Computed values

| Compound | Symmetry | Theory | Mean atomic volume [Å³ per atom] | expt. |
|---|---|---|---|---|
| YbAu3 | Pmmn | DFT (PBEsol) | 18.9 | volume = 18.70 Å³/atom (diffraction) |
| Rb<sub>2</sub>Cd<sub>2</sub>SSe<sub>2</sub> | C2/m | DFT (PBEsol) | 30.6 | - |
| Mo8IrRuPt4Ni2 | Imm2 | optPBE-vdW | 15.0 | - |
| Cd<sub>3</sub>Hg<sub>2</sub>SeTe<sub>4</sub> | R3m | DFT (PBEsol) | 33.1 | - |
| Ca<sub>3</sub>Sn | P6<sub>3</sub>/mmc | DFT (PBEsol) | 30.1 | - |
| Ca<sub>2</sub>VO<sub>4</sub> | Pbam | DFT (PBEsol) | 11.7 | - |
| NaSnF<sub>2</sub>Br | P2<sub>1</sub>/m | PET-MAD-S 1.6 (machine-learned potential) | 20.7 | - |
| Cu<sub>3</sub>Sn<sub>2</sub>Bi | P6<sub>3</sub>/mmc | MACE-MPA-0 (machine-learned potential) | 20.2 | - |
| CaNi<sub>4</sub>Ga<sub>6</sub> | P-6m2 | OFR2 | 14.4 | - |
| Pd<sub>5</sub>AuSb | P4/mmm | DFT (PBEsol) | 16.6 | - |
| CdZnTe<sub>2</sub> | I-42d | hybrid DFT (HSE06) | 32.0 | - |
| Cs<sub>2</sub>CaF<sub>4</sub> | I4/mmm | SevenNet-l3i5 (machine-learned potential) | 22.3 | - |
| FrRbK<sub>2</sub>Br<sub>3</sub>Cl | Pm | PET-MAD-S 1.6 (machine-learned potential) | 40.2 | - |
| RuIrO<sub>4</sub> | I4<sub>1</sub>md | MACE-MPA-0 (machine-learned potential) | 11.0 | - |
| Mg<sub>2</sub>Cd<sub>4</sub>S<sub>2</sub>TeSe<sub>3</sub> | C2 | DFT (PBEsol) | 21.8 | - |
| MoAl | Fd-3m | SevenNet-l3i5 (machine-learned potential) | 15.3 | - |
| TaNbTe8 | P422 | DFT (PBEsol) | 28.4 | - |
| Li<sub>2</sub>Ba<sub>2</sub>BiSb | Imma | hybrid DFT (HSE06) | 31.7 | - |
| CaMgW<sub>2</sub>O<sub>8</sub> | I-4 | MS2 | 11.9 | - |
| LaAg3Sb2 | P-3m1 | DFT (r2SCAN) | 23.9 | - |
| Pu4Bi3Sb | Pm-3m | BEEF-vdW | 33.8 | - |
| Na<sub>3</sub>Ba<sub>3</sub>PBi<sub>2</sub> | P-62m | MACE-MPA-0 (machine-learned potential) | 34.5 | - |
| BeCdSe<sub>2</sub> | Pna2<sub>1</sub> | DFT (r2SCAN) | 22.2 | - |
| Mg4Se2IBr3 | Cm | PET-OMAD-S+D3(BJ) (machine-learned potential) | 23.5 | - |